DFT (PBEsol) gives Ta4C2PS (P-6m2, #187) an electronic density of states near the Fermi level (within about 0.2 eV) of 0.368 states/eV per atom, a polycrystalline shear modulus in the Voigt-Reuss-Hill approximation of 125.8 GPa, a Hill-averaged Young's modulus of 321.4 GPa, a second-order elastic constant C11 of 382.1 GPa, a second-order elastic constant C12 of 118.5 GPa and a second-order elastic constant C13 of 197.9 GPa. rVV10 gives NiRhAl2 (I-4m2) an electronic density of states near the Fermi level (within about 0.2 eV) of 0.525 states/eV per atom and an average electron speed at the Fermi level of 4.460 10⁵ m/s. hybrid DFT (HSE06) predicts that Al5P2As2Sb (I-4m2, #119) has a calculated bandgap energy of 1.54 eV. PET-MAD-S 1.6 (machine-learned potential) gives FrK2F3 (P-3m1, #164) (uniaxially strained by -1.2% along [0001]) a cell volume per atom of 22.4 Å^3/atom. r2SCAN+rVV10 predicts that ZrV2TaN4 (P2/m, #10) has a magnetization M of 0.46 Bohr magnetons per atom. BLYP predicts that InGa3Al2P6 (P3m1) has a cell volume per atom of 22.8 Å^3/atom. DFT (PBEsol) predicts that Sr2Li2CoO2S2 (I4/mmm) (+0.75% uniaxial strain along [001]) has a mean transverse strain ε_trans of -0.147 %. DFT (PBEsol) gives PtMn (Pm-3m, #221) (remark: not the ground state) a magnetization M of 2.23 Bohr magnetons per atom. DFT (r2SCAN) gives SrRh2As2 (I4/mmm, #139) a mass per unit volume of 7.381 g/cm^3, a mean nearest-neighbour (NN) spacing of 2.621 Å, a unit-cell parameter a of 4.041 Å, a unit-cell edge length c of 12.21 Å and an average Rh-site bond length (4 nearest neighbors) of 2.450 Å. In the lab, SrRh2As2 (I4/mmm) shows a = 4.112, c = 11.431 Å (single crystal, single-crystal X-ray diffraction). DFT (r2SCAN) gives CuAlS2 (P-4m2) (at 9 GPa) a cell volume per atom of 16.8 Å^3/atom. Experimentally, CuAlS2 (I-42d) at ambient pressure has a volume of 18.57 Å³/atom (diffraction). MACE-MPA-0+D3(BJ) (machine-learned potential) gives SeOF2 (P1, #1) a minimum optical phonon frequency ω_min at the Γ point (imaginary modes negative) of 87.65 cm⁻¹. TASK gives Zn2SeTe (P3m1) an electron effective mass m* of 0.18 m_e. DFT (r2SCAN) gives ordered Mn2In0.5Al0.5 (Cmmm, #65) an electronic density of states near the Fermi level (within about 0.2 eV) of 0.927 states/eV per atom. vdW-DF-cx gives Pb2Sn3HgTe6 (Cm) (remark: doubtful: it includes the strain energy of another functional's geometry) a formation energy of -0.31 eV/atom. PET-OMat-S (machine-learned potential) predicts that W2Mo4C5Si (P3m1) has a bulk modulus of 316 GPa. AM05 gives SrCaAgAs (F-43m) a polycrystalline shear modulus in the Voigt-Reuss-Hill approximation of 25.29 GPa, a Hill-averaged Young's modulus of 63.52 GPa, a second-order elastic constant C11 of 88.70 GPa, a second-order elastic constant C12 of 20.77 GPa, a second-order elastic constant C44 of 20.72 GPa and a Poisson's ratio νH in the Hill approximation of 0.256.